Computed values

Calculations on hexagonal close-packed magnesium (+2.25% [112̄0] uniaxial strain) with PBEsol (remark: without LO-TO splitting) yield a highest zone-center phonon of 256 cm-1. Experimentally, unstrained Mg (hcp, P63/mmc) has a highest zone-centre phonon of 7.23 THz (290 K, Γ3+ mode, from force-constant fit to measured phonon data).
With HSE06@PBE, we obtain for anatase hafnia a calculated smallest direct gap of 6.580 eV. Experiment gives HfO2 (monoclinic, P21/c) a smallest direct gap of 5.61 eV (powder, 300 K, diffuse reflectance).
With WC, we obtain for wurtzite lithium fluoride (+1% equibiaxial strain in (112̄0)) a volume of 10.5 Å³/atom. As measured, unstrained LiF (Fm-3m) has a volume of 8.17 Å³/atom (diffraction).
Calculations on In₄Ga₄Se₆TeS (Amm2, no. 38) (-1% [010] uniaxial strain) with PET-OMAD-S (machine-learned potential) yield a volume of 24.7 Å³/atom.
Calculations on Sc₄O₃Se₃ (P2/m, no. 10) with PBE yield a mean distance from the Se site to its first shell of neighbours of 2.946 Å.
With PBE, we obtain for NiPt3Ge2Si2 (Pm) a mean distance from the Ni site to its 10 nearest neighbours of 2.649 Å.
With r²SCAN, we obtain for LuBa₂Cu₃O₆ (P4/mmm, no. 123) (+1% equibiaxial strain in (110)) a volume of 14.7 Å³/atom. In the lab, unstrained LuBa2Cu3O6 (P4/mmm) shows a volume of 14.55 Å³/atom (diffraction).
With GLLB-SC, we obtain for Cd₂Cl₃Br (P3m1, no. 156) a calculated band gap of 4.96 eV.
Calculations on SnGe3Se4 (Pm) (+2.25% shear strain between [010] and [001]) with LDA yield a calculated band gap of 0.52 eV.
With rigid-ion Morse (force field), we obtain for MgO (magnesium oxide) (Fm3̄m, no. 225) (-0.8% equibiaxial strain in (001)) an energy relative to the unstrained cell of 1.283 meV/atom and a mean in-plane stress, positive in tension of -2.753 GPa.
With PBE, we obtain for K2TaNbO6 (Fm-3m) (remark: doubtful: it includes the strain energy of another functional's geometry) an energy relative to the P4mm structure of 3.08 meV/atom.
With LDA, we obtain for ZnGeAs₂ (zinc germanium arsenide) (R3m, no. 160) a volume of 22.0 Å³/atom. In experiments on ZnGeAs2 (I-42d), the volume is 22.40 Å³/atom (diffraction).
Calculations on CSi₅ (P3m1, no. 156) with LDA yield a calculated band gap of 0.00 eV.
With PBE+D3, we obtain for willemite-II silicon nitride an energy relative to the P63/m structure of 81.83 meV/atom.
Calculations on CoRuCuAl (I4̄m2, no. 119) with SevenNet-l3i5 (machine-learned potential) (remark: doubtful: it relaxed to a cell whose proportions differ from the given one's by over 8%) yield a shear modulus (Hill average) of 36.51 GPa, a Young's modulus (Hill average) of 102.8 GPa, an elastic constant C11 of 223.8 GPa, an elastic constant C12 of 211.2 GPa, an elastic constant C13 of 155.7 GPa and an elastic constant C33 of 211.2 GPa.
With PBE, we obtain for InNbO₄ (indium niobate) (Cmmm, no. 65) a volume of 12.8 Å³/atom. Experimentally, InNbO4 (P2/c) has a volume of 11.96 Å³/atom (diffraction).
With TPSS, we obtain for NbNCl (Pmn2₁, no. 31) a calculated band gap of 0.00 eV.
With MS2, we obtain for NiMn₂SnO₆ (R3, no. 146) (+1.5% equibiaxial strain in (0001)) a magnetic moment of 0.60 μB/atom.
With PBE+SOC, we obtain for CsLiSO (P3m1, no. 156) an electron effective mass of 0.61 m_e.
With r²SCAN, we obtain for HfSn₂SiO₈ (Pmmm, no. 47) (ε_biax = +2% in the (001) plane, all other strains zero) a hole mass (harmonic mean over directions) of 2.069 m_e, an energy relative to the unstrained cell of 16.83 meV/atom and a mean in-plane stress, positive in tension of 11.92 GPa.
Calculations on InGaAl2Sb4 (Cm) with LDA (remark: without LO-TO splitting) yield a highest zone-center phonon of 319 cm-1.
Calculations on BaMnSb₂ (I4/mmm, no. 139) with PBE (remark: not the ground state) yield a density of states within about 0.2 eV of the Fermi level of 0.762 states/eV per atom, a spin polarisation near the Fermi level of -21.78 % and a largest spin moment on one atom of 3.868 μB. In the lab, BaMnSb2 (I4/mmm) shows an ordered moment of 3.95 μB (for Mn, at 4 K, by neutron diffraction, on a single crystal).
Calculations on Ba₂OS (R3̄m, no. 166) (+1% equibiaxial strain in (0001)) with PET-OMat-S (machine-learned potential) yield a volume of 27.7 Å³/atom.
With PBE, we obtain for a two-dimensional structure of Sb₂S₃ (antimony sulfide) a mean distance to the nearest neighbour of 2.725 Å, a height between the outermost atoms of 6.511 Å, a lattice constant a of 3.921 Å and a mean distance from the S site to its first shell of neighbours of 2.793 Å.
With r²SCAN, we obtain for cubic SZO (Pm3̄m, no. 221) (4.5 GPa) a volume of 13.9 Å³/atom. When SrZrO3 (Pnma) at ambient pressure is measured, the volume is 13.79 Å³/atom (diffraction).
Calculations on Ni₃Cu (I4/mmm, no. 139) with PBE yield a resistivity times mean free path, ρλ (mean over directions) of 7.929 10⁻¹⁶ Ω m², a resistivity times mean free path, ρλ (in the basal plane) of 7.498 10⁻¹⁶ Ω m² and a resistivity times mean free path, ρλ (along c) of 8.961 10⁻¹⁶ Ω m².
Calculations on SnSiO₄ (Cmmm, no. 65) (+2.4% equibiaxial strain in (001)) with LDA yield a calculated smallest direct gap of 1.567 eV.
Calculations on SnSi₃O₈ (C2, no. 5) with PBE yield a formation energy of -2.24 eV/atom.
With r2SCAN+rVV10, we obtain for TiF₂ (titanium difluoride) (Fm3̄m, no. 225) a magnetic moment of 0.67 μB/atom.
Calculations on HfSnO₄ (R3̄m, no. 166) (5 GPa) with HSE06@PBE yield a calculated band gap of 4.04 eV.
Calculations on Al2Pb (P-3m1) with LDA yield a density of states within about 0.2 eV of the Fermi level of 0.465 states/eV per atom and a mean Fermi velocity of 12.29 10⁵ m/s.
With SevenNet-0 (machine-learned potential), we obtain for LiBiGe2O6 (P4/mmm) a shear modulus (Hill average) of 90.54 GPa, a Young's modulus (Hill average) of 230.2 GPa, an elastic constant C11 of 274.5 GPa, an elastic constant C12 of 100.9 GPa, an elastic constant C13 of 124.3 GPa and an elastic constant C33 of 259.9 GPa.